Within MS-PBEl, Li2Nb2Se3Te (P3m1) is found to have an electron band mass of 0.52 m_0. Within r²SCAN+SOC, InGa2Te2 (Cm) is found to have a volume per atom of 26.9 Å3/atom. Within r2SCAN, TiZnSc2O6 (R-3) is found to have an orientationally averaged effective hole mass (harmonic average) of 1.104 m_0. Within r²SCAN+D3(BJ), silicon monotelluride (Cmc2_1) ((010)-plane biaxial strain: -1%) is found to have a volume per atom of 28.3 Å3/atom. Within r2SCAN, Cu4CdSrO6 (Pmm2) (biaxially strained by +3.6% in the (001) plane, cell otherwise fixed) is found to have a lowest zone-centre optic mode frequency (negative when imaginary) of 52.75 cm-1. Ge6SSeTe4 (P3m1) was studied in LDA, where its volume per atom equals 23.9 Å3/atom. Within HSE06, dinickel boride (I4/mcm) (remark: without LO-TO splitting) is found to have a highest optical phonon frequency at Γ of 459 cm-1. L12-ordered Pt3Co was studied in LDA, where its volume per atom equals 13.8 Å3/atom. As measured, it has a volume of 14.06 Å³/atom (diffraction). Ti2Sr2Ba2Se5S3 (P1) was studied in HSE06, where its calculated density equals 4.153 g cm⁻³, its mean distance to the closest neighbouring atom equals 2.546 angstrom, its a-axis length equals 6.992 angstrom, its lattice parameter b equals 7.075 angstrom, its lattice parameter c equals 8.847 angstrom and its average distance from S to the nearest atom equals 2.225 angstrom. Al4Co3Ru (P4/mmm) was studied in HSE06, where its volume per atom equals 11.7 Å3/atom. Within r2SCAN, KZnSO4F (C2/c) is found to have a lowest zone-centre optic mode frequency (negative when imaginary) of -29.05 cm-1. Within optB86b-vdW, AlIn3Sb2As2 (C2) (at 2 GPa) is found to have a calculated lowest direct band-gap energy E_dir of 0.190 eV. VHfSi2O7 (C2) was studied in LDA+U (remark: doubtful), where its orientationally averaged effective hole mass (harmonic average) equals 6.275 m_0. Na6K3As2P (Immm) (biaxially strained by +3% in the (010) plane, cell otherwise fixed) was studied in r2SCAN (remark: without LO-TO splitting), where its highest optical phonon frequency at Γ equals 198 cm-1. Within PBEsol, AlSiP (Cm) is found to have a calculated band gap E_g of 0.89 eV. Within LDA, HgAu2GeS2Se2 (C2) is found to have a calculated lowest direct band-gap energy E_dir of 0.887 eV. InSc3N4 (Pmmm) (biaxially strained by +2.4% in the (010) plane, cell otherwise fixed) was studied in PET-OMat-S+D3(BJ) (machine-learned potential) (remark: without LO-TO splitting), where its highest optical phonon frequency at Γ equals 544 cm-1. Within LAK, Mg6AlIn (P4/mmm) is found to have a volume per atom of 21.5 Å3/atom. Within r²SCAN+D3(BJ), AgNCO (P2_1/m) is found to have a volume per atom of 14.2 Å3/atom. In experiments on AgNCO (P21/m), the volume is 14.89 Å³/atom (diffraction). Cu3N (Pm-3m) was studied in PBEsol, where its volume per atom equals 13.4 Å3/atom. Experiment gives Cu3N (Pm-3m) a volume of 13.87 Å³/atom (diffraction). Sn3Si5 (R3m) was studied in PBEsol, where its second-order elastic constant C33 equals 128.8 GPa, its second-order elastic constant C44 equals 26.59 GPa, its Poisson's ratio (Hill) equals 0.312, its H_V (empirical estimate) equals 4.006 GPa, its polycrystalline longitudinal sound velocity equals 4.845 km/s and its v_t (polycrystal) equals 2.531 km/s. Within PBEsol, TaZr3C (Pm-3m) is found to have a volume per atom of 18.3 Å3/atom. GaInSe3 (P2_1/m) was studied in LDA (VWN), where its calculated band gap E_g equals 0.28 eV. Within PBEsol, Ti3TaSb2P2 (P3m1) (with the lattice vectors of ZrTi3Sb2P2) is found to have a lowest zone-centre optic mode frequency (negative when imaginary) of 88.15 cm-1. Within HSE06, Nb2Pd (I4/mcm) (remark: doubtful: it includes the strain energy of another functional's geometry) is found to have a formation energy from the elements of -0.12 eV/atom. Hf2Au3Zn (P4mm) was studied in OFR2, where its average DOS within approximately ±0.2 eV of the Fermi level equals 0.735 states/eV per atom. Pd3SeS5 (P3m1) was studied in LDA (remark: doubtful), where its average DOS within approximately ±0.2 eV of the Fermi level equals 0.395 states/eV per atom. NaK3Cl4 (Cmmm) was studied in MACE-MPA-0 (machine-learned potential), where its lowest zone-centre optic mode frequency (negative when imaginary) equals 63.69 cm-1. Within r²SCAN+SOC, Al6InSb3As4 (C2/m) (at 8 GPa) is found to have a volume per atom of 19.3 Å3/atom. GaSbS2 (P2/c) was studied in r2SCAN, where its average DOS within approximately ±0.4 eV of the Fermi level equals 0.122 states/eV per atom and its ω_max(Γ) of the simulation cell equals 349.7 cm-1. Rb2CdF2Cl2 (I4/mmm) was studied in AM05, where its orientationally averaged effective hole mass (harmonic average) equals 4.000 m_0, its G_Hill equals 11.77 GPa, its polycrystalline Young's modulus (Hill) equals 30.64 GPa, its second-order elastic constant C11 equals 60.02 GPa and its second-order elastic constant C12 equals 25.01 GPa. Within r2SCAN, AlTaTiC (P6_3mc) is found to have a volume per atom of 14.0 Å3/atom.